{"compound": "CGe3Si2Sn2", "space_group": "Amm2", "system": "at a pressure of 8 GPa", "method": "HSE12", "calculated bandgap energy [eV]": 0.00}
{"compound": "KNa2TlCl4", "space_group": "P2/m", "method": "SCAN", "remark": "doubtful: it includes the strain energy of another functional's geometry", "heat of formation [eV atom⁻¹]": -1.86}
{"compound": "AuCdRhZn3", "space_group": "I4/mmm", "method": "r²SCAN+SOC", "V/N [Å^3/atom]": 15.3}
{"compound": "BaO3Pd", "space_group": "P6_3mc", "method": "DD-r²SCANH", "calculated bandgap energy [eV]": 3.72}
{"compound": "CoGa5LaNi", "space_group": "Imm2", "method": "HSE06 hybrid DFT", "heat of formation [eV atom⁻¹]": -0.48}
{"compound": "As2CsMg2Rb", "space_group": "P4mm", "method": "PBEsol+D3(BJ)", "remark": "doubtful: it includes the strain energy of another functional's geometry", "heat of formation [eV atom⁻¹]": -0.69}
{"compound": "InSc2Zr", "space_group": "P4/mmm", "system": "(001) plane strained biaxially by -2%", "method": "DFT-LDA", "remark": "doubtful", "strain-induced change in total energy [meV per atom]": 3.930}
{"compound": "CdCl3FRb2", "space_group": "Immm", "method": "SevenNet-l3i5 (machine-learned potential)", "modulus of rigidity (Hill average) [GPa]": 9.10, "Hill Young's modulus E_H [GPa]": 23.84, "Hill-averaged Poisson ratio": 0.309, "longitudinal wave speed c_L in a polycrystal [km s⁻¹]": 3.148, "transverse elastic wave velocity in the polycrystal [km s⁻¹]": 1.654, "Debye characteristic temperature from elastic data [K]": 179.0}
{"compound": "BaCuMg", "space_group": "P4/nmm", "method": "DFT (PBEsol)", "V/N [Å^3/atom]": 28.3}
{"compound": "MoRuTaV", "space_group": "P4mm", "system": "(100) in-plane biaxial strain of +1.5%, no out-of-plane cell relaxation", "method": "HSE06 hybrid DFT", "average DOS within approximately ±0.2 eV of the Fermi level [states/eV per atom]": 0.252, "average electron speed at the Fermi level [10⁵ m/s]": 4.608, "strain-induced change in total energy [meV per atom]": 12.92, "mean in-plane normal stress in the tension-positive convention [GPa]": 8.953}
{"compound": "AlAs4B2Ga", "space_group": "Cm", "method": "TASK", "calculated direct gap E_g,dir [eV]": 1.413}
{"compound": "zinc-blende AlAs", "space_group": "F-43m", "system": "-0.5% biaxial strain in the (111) plane", "experimental value": "unstrained AlAs (F-43m): smallest direct gap 3.13 eV (Γ point)", "method": "DD-r²SCANH", "calculated direct gap E_g,dir [eV]": 3.182}
{"compound": "NaS", "space_group": "R3m", "method": "vdW-DF2", "calculated bandgap energy [eV]": 0.88}
{"compound": "IrSbSe", "space_group": "Pmn2_1", "method": "HSE06 hybrid DFT", "calculated bandgap energy [eV]": 0.84}
{"compound": "AlGa2La4", "space_group": "R-3m", "method": "DFT (PBEsol)", "V/N [Å^3/atom]": 27.9}
{"compound": "Cu3Nb", "space_group": "Pm-3m", "method": "HSE12", "V/N [Å^3/atom]": 14.0}
{"compound": "Cl2Cs2I2Sn", "space_group": "I4/mmm", "system": "(100) plane strained biaxially by +0.8%", "experimental value": "unstrained Cl2Cs2I2Sn (I4/mmm): a = 5.59, c = 18.898 Å", "method": "HSE06 hybrid DFT", "cell parameter along the c axis [Å]": 19.49, "calculated density [g/cm³]": 3.784, "mean nearest-neighbor separation [Å]": 3.205, "shortest bond length from Sn to its first coordination sphere [Å]": 2.810, "maximum distance from Sn to its first-shell neighbors [Å]": 2.841, "strain perpendicular to the (100) plane [%]": -0.311}
{"compound": "cubic F3KZn", "system": "(001) in-plane biaxial strain of +3%, no out-of-plane cell relaxation", "experimental value": "unstrained F3KZn (cubic perovskite, Pm-3m): highest zone-centre phonon 440 cm⁻¹ (highest of three infrared-active f1u modes, infrared absorption)", "method": "DFT (PBEsol)", "remark": "without LO-TO splitting", "ω_max(Γ) [cm^-1]": 406}
{"compound": "Fe2AlGa3O8", "space_group": "R-3m", "method": "r2SCAN meta-GGA", "remark": "not the ground state; doubtful: the run may have ended in a false, metastable or unconverged electronic or spin state", "average DOS within approximately ±0.4 eV of the Fermi level [states/eV per atom]": 0.391, "spin polarization ratio near the Fermi energy [%]": -99.08}
{"compound": "AgPtSb", "space_group": "F-43m", "method": "DFT (PBEsol)", "calculated bandgap energy [eV]": 0.00}
{"compound": "CoNi3Pd2", "space_group": "P2/m", "method": "DFT (PBEsol)", "average nearest-neighbor distance at the 11-coordinate Pd site [Å]": 2.576}
{"compound": "cubic CdO2", "space_group": "Pa-3", "method": "r²SCAN+D3(BJ)", "frequency of the lowest Γ-point optical mode (negative values denote imaginary frequencies) [cm^-1]": 80.08, "mean electronic dielectric constant ε_∞": 3.888, "isotropically averaged refractive index n(λ → ∞)": 1.972, "birefringence (n_e − n_o)": 0.000}
{"compound": "Al2Pt4YZr", "space_group": "P-6m2", "method": "v2-sregTM", "calculated bandgap energy [eV]": 0.00}
{"compound": "Ca2ZnGa3Al4", "space_group": "P-4m2", "method": "DFT (PBEsol)", "V/N [Å^3/atom]": 19.4}
{"compound": "α-CuGaO2", "system": "uniaxial [0001] strain of -0.8%", "method": "DFT-LDA", "static dielectric constant ε_0": 10.2}
{"compound": "LiInP", "space_group": "P-3m1", "method": "DFT (PBEsol)", "remark": "without LO-TO splitting", "ω_max(Γ) [cm^-1]": 368}
{"compound": "La3S6Y", "space_group": "P3m1", "method": "DFT (PBEsol)", "bulk modulus B [GPa]": 64}
{"compound": "Al2W", "space_group": "Cmcm", "system": "at a pressure of 1.5 GPa", "method": "HSE06 hybrid DFT", "remark": "without LO-TO splitting", "ω_max(Γ) [cm^-1]": 439}
{"compound": "BaO5SiSr2", "space_group": "Fmmm", "method": "optB88-vdW", "remark": "doubtful", "hole eff. mass (directional harmonic avg.) [m₀]": 1.110}
{"compound": "CCoCuY2", "space_group": "P4/mmm", "system": "lattice parameters set to Y2CoPdC values", "method": "DFT (PBEsol)", "resistivity–mean free path product in the basal plane [10⁻¹⁶ Ω m²]": 19.86, "out-of-plane (c-axis) ρλ product [10⁻¹⁶ Ω m²]": 10.69}
{"compound": "AsGa3P2", "space_group": "P3m1", "system": "(0001) plane strained biaxially by +3%", "method": "PBEsol on HSE06 bands + SOC", "spherically averaged electron mobility μ_n (300 K) [cm2/V·s]": 827.4, "electron mobility (strain-plane average, 300 K) [cm2/V·s]": 1175, "out-of-plane electron mobility at room temperature under in-plane strain [cm2/V·s]": 132.5, "p-type carrier mobility at room temperature (orientational average) [cm2/V·s]": 438.5, "⟨μ_h⟩ in the strained plane (300 K) [cm2/V·s]": 208.8, "μ_p normal to the strained plane at room temperature [cm2/V·s]": 897.9}
{"compound": "LaPtSbO6", "space_group": "P312", "system": "-0.8% biaxial strain in the (0001) plane", "method": "DFT (PBEsol)", "V/N [Å^3/atom]": 13.7}